Computed values

the iridium gallium boride Ir<sub>2</sub>GaB (space group Cmcm) was studied in MS1, where its near-Fermi-level density of states (DOS, window half-width ≈ 0.2 eV) equals 0.277 states/eV per atom.
intermetallic CrFe<sub>5</sub>Al<sub>2</sub> (space group I4/mmm) was studied in LDA, where its magnetic moment equals 0.5 Bohr magnetons per atom.
the tantalum platinum silicide TaPtSi (space group Pnma) ((001) in-plane biaxial strain of +1.5%) was studied in HSE06, where its volume equals 15 Å³ per atom.
intermetallic Mn<sub>7</sub>Pd<sub>9</sub> (space group I4/mmm) ((110) in-plane biaxial strain of +1.2%) was studied in PBEsol (remark: not the ground state), where its magnetic moment equals 1.9 Bohr magnetons per atom.
intermetallic Pd<sub>3</sub>Co (space group P6<sub>3</sub>/mmc) ((0001) biaxial strain, ε<sub>∥</sub> = +1.5%, ε<sub>⊥</sub> = 0) was studied in PBEsol, where its magnetic moment equals 0.8 Bohr magnetons per atom. Experiment gives unstrained Pd3Co (alloy, Fm-3m) a saturation moment per atom of 0.85 μB (magnetic induction).
Within r²SCAN, the magnesium cadmium zinc telluride MgCd<sub>2</sub>Zn<sub>3</sub>Te<sub>6</sub> (space group Pmm2) is found to have a computed smallest direct gap of 1.605 eV.
Within vdW-DF2, the zinc iron selenide ZnFe<sub>2</sub>Se<sub>4</sub> (space group C2/m) is found to have a magnetic moment of 0.4 Bohr magnetons per atom.
Mn2FePtNi2 (space group P3m1) was studied in RPA@PBEsol (remark: doubtful: it includes the strain energy of another functional's geometry), where its formation energy per atom equals -0.1 eV per atom.
Within SevenNet-l3i5 (machine-learned potential), intermetallic Co<sub>4</sub>Ag<sub>3</sub> (space group R-3m) is found to have a lowest q = 0 optical phonon frequency ν<sub>opt</sub> (minus sign if imaginary) of 42.23 1/cm.
intermetallic Mg<sub>3</sub>Pd<sub>4</sub>Al<sub>2</sub> (space group P-3m1) was studied in r²SCAN, where its mass per unit volume equals 6.620 g cm⁻³, its average nearest-neighbor distance ⟨d<sub>NN</sub>⟩ equals 2.663 Å, its cell length a equals 4.364 Å, its cell length c equals 8.405 Å and its average Al-site bond length (14 nearest neighbors) equals 2.880 Å.
Within GLLB-SC, the magnesium cadmium zinc telluride Mg<sub>3</sub>Cd<sub>2</sub>ZnTe<sub>6</sub> (space group P-4m2) is found to have a m<sub>e</sub>* of 0.16 m_0.
the lithium niobium telluride LiNbTe<sub>2</sub> (space group P6<sub>3</sub>/mmc) was studied in r²SCAN (remark: without LO-TO splitting), where its highest phonon wavenumber at q = 0 (without LO–TO splitting) equals 341 1/cm.
Within PET-OMat-S (machine-learned potential), Nb<sub>3</sub>Co<sub>3</sub>GeSi<sub>2</sub> (space group P-6) is found to have a volume of 14 Å³ per atom.
Within HSE12, the gallium aluminum telluride GaAlTe<sub>3</sub> (space group Cmc2<sub>1</sub>) is found to have an absorption edge at α = 10 μm⁻¹ of 2.678 eV, an optical reflectivity at a wavelength of 589 nm of 31.16 %, a refractive index n (λ = 589 nm) of 3.518, an extinction coefficient at 589 nm of 0.175, a refractive index n (λ = 193 nm) of 1.979 and an extinction coefficient at 193 nm of 2.820.
Within PBEsol, CaPtAs2 (space group Cmcm) (on the lattice of BaPtAs2) is found to have an average nearest-neighbor distance ⟨d<sub>NN</sub>⟩ of 2.717 Å and an average Ca-site bond length (15 nearest neighbors) of 3.439 Å.
Within revTPSS, the indium nitride InN (space group F-43m) (remark: doubtful: it includes the strain energy of another functional's geometry) is found to have an E − E(R3m) of 4.71 meV atom⁻¹.